DFT results

CH$_{4}$ (I$\bar{4}$3m, no. 217) / vdW-DF3-opt2 (remark: without LO-TO splitting) / ω$_{max}$(Γ): 3077 1/cm
PbGa$_{2}$MgN$_{4}$ (Pmm2, no. 25) / HSE06 hybrid DFT / calculated minimum direct energy gap: 1.058 eV
In$_{2}$Rh$_{4}$NbTa$_{3}$ (Amm2, no. 38), +1.6% biaxial strain in the (010) plane, other dimensions held / DFT (PBEsol) / DOS within ~0.2 eV of E$_{F}$: 0.813 states/eV per atom / elastic strain energy: 10.11 meV atom⁻¹ / ⟨σ$_{∥}$⟩ (tension positive): 5.884 GPa
HfPb (Cmcm) / DFT (PBEsol) (remark: without LO-TO splitting) / ω$_{max}$(Γ): 151 1/cm
Ge$_{3}$Si (P$\bar{4}$m2, no. 115), +3% uniaxial strain along [001], other dimensions held / AM05 (remark: doubtful: the gap is so narrow that the bands may be crossed or inverted) / calculated minimum direct energy gap: 0.373 eV
In5P2As3 (I-4m2) / HSE06 hybrid DFT / calculated minimum direct energy gap: 0.724 eV / hole effective mass m$_{h}$* harmonically averaged over directions: 0.109 m_0 [experiment: In5P2As3 (alloy, F-43m): band gap 0.79 eV (film, 77 K, photoluminescence)]
TaCrSrBaO$_{6}$ (F$\bar{4}$3m, no. 216), at 8 GPa / mTASK (remark: not the ground state) / total magnetic moment per atom: 0.30 μ_B/atom
cubic SnCo$_{2}$Nb / HISS / DOS within ~0.2 eV of E$_{F}$: 0.191 states/eV per atom / spin polarisation of the electronic states near the Fermi level: 92.08 % / highest spin magnetic moment among all atomic sites: 1.661 μB
InAgCa$_{2}$Te$_{4}$ (I$\bar{4}$2m, no. 121) / r²SCAN+D4 / enthalpy of formation: -0.94 eV/atom
WSnCu$_{6}$Se$_{4}$S$_{4}$ (Imm2, no. 44), +2.4% biaxial strain in the (010) plane / r2SCAN meta-GGA (remark: without LO-TO splitting) / ω$_{max}$(Γ): 427 1/cm
Al8NP7 (P-4m2), at 1.5 GPa / DFT (PBEsol) / lowest optical phonon frequency at Γ (imaginary shown as negative): 116.7 1/cm / mean κ$_{lat}$ (T = 300 K): 40.70 W/(m·K) / lattice thermal conductivity perpendicular to the c axis at room temperature: 41.40 W/(m·K) / lattice contribution to the c-axis thermal conductivity at room temperature: 39.30 W/(m·K) / average lattice thermal conductivity of the isotopically pure crystal at room temperature: 40.70 W/(m·K)
Ni$_{4}$W (I4/mmm, no. 139), on the lattice of WRh4 / LAK / total magnetic moment per atom: 0.64 μ_B/atom
Hg$_{3}$CdO$_{4}$ (Pm, no. 6), -2% biaxial strain in the (010) plane / r²SCAN+D3(BJ) / volume per atom: 15.1 A^3/atom
RhRu$_{3}$ (Pm$\bar{3}$m, no. 221) / r2SCAN meta-GGA / longitudinal sound speed in the polycrystalline material: 6.967 km/s / shear sound speed (polycrystalline): 4.094 km/s / Debye temperature from elastic constants: 565.8 K
MoHfS$_{2}$Te$_{2}$ (P$\bar{3}$m1, no. 164) / rVV10 / ρ$_{calc}$: 6.569 g cm⁻³ / nearest-neighbor distance averaged over all atoms: 2.705 Å / unit-cell parameter a: 3.768 Å / c: 12.21 Å / mean bond length between the Mo site and its 6 nearest neighbours: 2.527 Å
AlTi$_{2}$Ru$_{3}$ (P$\bar{3}$m1, no. 164) / DFT (PBEsol) / DOS within ~0.4 eV of E$_{F}$: 0.524 states/eV per atom / modulus of rigidity (Hill average): 110.2 GPa / Hill-averaged Young's modulus: 285.4 GPa / largest normal-mode wavenumber at the simulation cell's Brillouin-zone center: 352.6 1/cm / RuAl–RuTi mixing energy (Pm$\bar{3}$m endmembers as reference): -56.35 meV atom⁻¹ / VRH Poisson's ratio: 0.295
Ag2HgGeSSe3 (Cm) / r²SCAN+SOC / calculated minimum direct energy gap: 0.192 eV
Zn$_{3}$BeSe$_{2}$Te$_{2}$ (Pmm2, no. 25), at 3 GPa / r2SCAN meta-GGA / low-frequency dielectric constant: 9.3
LiGa3As2Te2 (P-4m2) / PET-OMat-S (machine-learned potential) / enthalpy of formation: -0.47 eV/atom
ZnAlAsS (R3m), -2.4% biaxial strain in the (0001) plane / LC-ωPBE / calculated bandgap: 6.96 eV
CaSrS$_{2}$ (R$\bar{3}$m, no. 166), +3% biaxial strain in the (10-10) plane / r2SCAN meta-GGA / elastic strain energy: 14.90 meV atom⁻¹ / ⟨σ$_{∥}$⟩ (tension positive): 3.102 GPa
Ni$_{7}$Rh (Fm$\bar{3}$m, no. 225) / rSCAN (remark: doubtful: it includes the strain energy of another functional's geometry) / enthalpy of formation: 0.01 eV/atom
MgSnGe2O4 (I4mm) / r²SCAN+rVV10 / electron effective mass m*: 0.42 m_0
W$_{2}$B (I4/mcm, no. 140), +1.5% biaxial strain in the (110) plane / OFR2 / DOS within ~0.2 eV of E$_{F}$: 0.556 states/eV per atom / elastic strain energy: 9.807 meV atom⁻¹ / ⟨σ$_{∥}$⟩ (tension positive): 8.833 GPa
trigonal ZrGeS₂Se₂ (P3̄m1, No. 164) / r²SCAN+rVV10 / enthalpy of formation: -1.02 eV/atom
InGa3P3As (P3m1) / HSE06 hybrid DFT / volume per atom: 22.3 A^3/atom
Ca$_{3}$AlGa$_{2}$Si$_{2}$TaO$_{14}$ (C2, no. 5) / r²SCAN+rVV10 (remark: doubtful: it includes the strain energy of another functional's geometry) / enthalpy of formation: -3.12 eV/atom
Al2GeS (I-42d) / DFT-LDA / lowest optical phonon frequency at Γ (imaginary shown as negative): 92.65 1/cm
Ga$_{4}$InPAs$_{4}$ (R3m, no. 160), +1.5% biaxial strain in the (0001) plane, other dimensions held / PET-OMAD-S+D3(BJ) (machine-learned potential) (remark: without LO-TO splitting) / ω$_{max}$(Γ): 352 1/cm
Sb$_{2}$O$_{2}$S (C2/c, no. 15) / SevenNet-l3i5 (machine-learned potential) (remark: doubtful: it relaxed to a cell whose proportions differ from the given one's by over 8%) / volume per atom: 21.2 A^3/atom
Hf$_{4}$Si$_{3}$Ge (Pmm2, no. 25) / HSE06 hybrid DFT / enthalpy of formation: -0.51 eV/atom
Zn$_{3}$Mg$_{2}$O$_{5}$ (I4/mmm, no. 139), +1% biaxial strain in the (001) plane / r2SCAN meta-GGA / calculated bandgap: 2.24 eV [experiment: Zn0.6Mg0.4O (alloy, wurtzite, P63mc): optical gap 4.35 eV (film, 298 K, direct-gap plot, excitonic edge, barrier layer, optical transmittance)]